Q: What does G₀W₀@HSE06 give for CsSbS2 (space group P2_1/c) (structure from r2SCAN with the rVV10 vdW correction)?
A: The calculated band gap Eg is 3.31 eV.

Task: estimate the r²SCAN result for K2Sn2S5 (space group C2/c).
Answer: energy of cohesion 3.47 eV per atom

When GaV4S8 (F-43m) is measured, the band gap is 0.26 eV (cubic lacunar spinel, single crystal, 300 K, infrared reflectivity).
Task: estimate the PBE0 result for cubic GaV4S8.
Answer: calculated smallest direct band-gap energy Eg,dir 1.83 eV

When Fe2VSn (Fm-3m) is measured, the volume is 13.23 Å³/atom (diffraction).
Q: What does BEEF-vdW give for Heusler Fe2VSn?
A: The volume per atom is 13.9 Å³ per atom.

When NaBO2 (R-3c) is measured, the volume is 11.08 Å³/atom (diffraction).
Task: estimate the r²SCAN0 result for NaBO2 (space group R-3c).
Answer: volume per atom 10.6 Å³ per atom

In the lab, Sr2MgSi2O7 (P-421m) shows a = 8.01, c = 5.164 Å (powder X-ray diffraction).
Task: estimate the HSE06+D3 result for Sr-åkermanite (strontium magnesium disilicate) (space group P-42_1m).
Answer: lattice constant a 7.941 Å and c lattice constant 5.124 Å

Measurements on CuBr (F-43m) find a formation enthalpy of -104.6 kJ/mol (298 K).
Task: estimate the revPBE+D3 result for gamma-CuBr (space group F-43m).
Answer: ΔHf -0.06 eV per atom

Experimentally, CuFe2S3 (Pnma) has a bulk modulus of 55.3 GPa (cubanite, single crystal, isothermal, pressure derivative assumed 4, static compression).
Task: estimate the rev-vdW-DF2 result for orthorhombic CuFe2S3.
Answer: bulk elastic modulus 67 GPa

When PbBiO2Cl (Cmcm) is measured, the optical gap is 2.45 eV (at an unstated temperature, by diffuse reflectance, on a powder).
Task: estimate the CAM-B3LYP result for perite (PbBiO2Cl) (r2SCAN-optimized structure).
Answer: calculated smallest direct band-gap energy Eg,dir 5.87 eV

Experimentally, NbAu2 (P6/mmm) has a volume of 16.69 Å³/atom (diffraction).
Task: estimate the r²SCAN+D4 result for NbAu2 (space group P6/mmm).
Answer: volume per atom 17.1 Å³ per atom

In experiments on Ru (P63/mmc), the longitudinal speed of sound is 6.78 km/s (single crystal, 295 K), the transverse speed of sound is 3740 m/s (hcp) and the Debye temperature is 600 K (hexagonal, approximate).
Q: What does revPBE+D3 give for hcp ruthenium?
A: The longitudinal sound speed is 7.11 km/s, the transverse sound velocity vt is 4.18 km/s and the Debye temperature θD is 582 K.

In experiments on Ti3GeC2 (P63/mmc), the highest zone-centre phonon is 664 cm⁻¹ (highest Raman-active mode, A1g, Raman spectroscopy).
Task: estimate the RPBE result for Ti3GeC2 (space group P6_3/mmc) (remark: without LO-TO splitting).
Answer: top zone-centre optical mode 645 1/cm

Task: estimate the r²SCAN+D3 result for half-Heusler MnNiSb (space group F-43m).
Answer: ΔHf -0.39 eV per atom

Task: estimate the PBE+D3 result for xenotime terbium phosphate.
Answer: bulk elastic modulus 145 GPa

When CdO (Fm-3m) is measured, the zone-centre LO phonon is 527 cm⁻¹ (cubic).
Task: estimate the GGA-PBEsol result for B1 cadmium oxide (remark: the same as its TO mode, since it is a metal in this method).
Answer: ωLO(q → 0) 253 1/cm

As measured, CsO2 (I4/mmm) has a formation enthalpy of -286.2 kJ/mol (single crystal, 298 K).
Q: What does revPBE+D3 give for tetragonal CsO2 (space group I4/mmm)?
A: The ΔHf is -0.89 eV per atom.